Simulation summary

* Be2Cu4SnGeS8 (C2): PBEsol (remark: doubtful: it relaxed to a cell whose proportions differ from the given one's by over 8%) formation enthalpy -0.6 eV/atom
* Ga2Al2NP3 (Cm), (010) surface, 5.5 Å film: HISS calculated band gap 1.6 eV
* orthorhombic NiZrB4(110) surface (Cmmm), 11.2 Å thick film: PBEsol density of states within about 0.2 eV of the Fermi energy 0.322 states/eV per atom
* Al4B4P2Sb5As (P1): vdW-DF2 (remark: doubtful: it includes the strain energy of another functional's geometry) formation energy referenced to the Cm phases of Al2B2PAs3 and Al2B2PSb3 44.92 meV/atom
* tetragonal Co5Si(101) surface (P4/mmm), 5.0 Å thick film: PBEsol density of states within about 0.2 eV of the Fermi energy 1.202 states/eV per atom, spin polarization P close to the Fermi level -55.86 %, largest single-site spin moment (m_max) 1.870 μ_B
* ScSb3Se4Te2 (Cm), sheet, 1 layer: LDA (remark: doubtful) E_vac − E_VBM 5.9 eV
* tetragonal Fe2LaKO6 (P4/mmm), neutral V_La center, supercell size: 40 atoms: PBEsol+DMFT largest local d moment surviving at long times in the paramagnet 3.450 μ_B, largest instantaneous d-shell moment m_inst 3.656 μ_B
* hexagonal Au3Yb7 (P6_3mc): r2SCAN lattice parameter along the a axis 10.13 Å, cell parameter along the c axis 6.390 Å; vs observed: a = 10.372, c = 6.514 Å (diffraction)
* Mg2SiO4 (Fd-3m), Hf substituting for Mg, 1 in 8: r2SCAN ΔE_sub 3.3 eV
* hexagonal CrTiC (P-62m), B_C center (9-fold site), 1/9 substitution: PBEsol spin polarization P close to the Fermi level -21.52 %, net spin magnetisation per cell 8.948 μ_B, largest single-site spin moment (m_max) 0.915 μ_B
* HfMoN2 (Pnma): PET-OMat-S (machine-learned potential) G_Hill 162.5 GPa, isotropic Young's modulus in the Voigt–Reuss–Hill (VRH) scheme 411.8 GPa, Poisson's ratio (Hill) 0.267, longitudinal wave velocity of the polycrystalline aggregate 6.665 km s⁻¹, shear sound speed (polycrystalline) 3.757 km s⁻¹, Debye temperature ΘD from the average sound velocity 561.1 K
* tetragonal MnCrMg6O8 (P4/mmm), neutral V_O center (next to 4 Mg and 2 Mn), relative to the pure elements, supercell of 32 atoms: HSE06 (remark: doubtful: it includes the strain energy of another functional's geometry) defect formation energy 6.1 eV
* trigonal Cu3Ag2Co(10-10) surface (P-3m1), 9.2 Å thick film: PBEsol+SOC E_vac − EF 4.5 eV
* tetragonal Al4PdY5 (P4/mmm): PBEsol elastic tensor component C33 90.06 GPa, elastic tensor component C44 53.68 GPa, Poisson's ratio (Hill) 0.284, longitudinal wave velocity of the polycrystalline aggregate 4.966 km s⁻¹, shear sound speed (polycrystalline) 2.728 km s⁻¹, Debye temperature ΘD from the average sound velocity 321.8 K
* monoclinic SnNb2Hf(100) surface (P2_1/m), 4.2 Å thick film: r2SCAN+SOC (remark: doubtful: it includes the strain energy of another functional's geometry) γ_surf 2.0 J m⁻²
* tetragonal InRu2Ta (P4/mmm), Ge_In center, 1/8 substitution: r2SCAN+D3(BJ)-ATM (remark: doubtful: it includes the strain energy of another functional's geometry) ΔE_sub 0.7 eV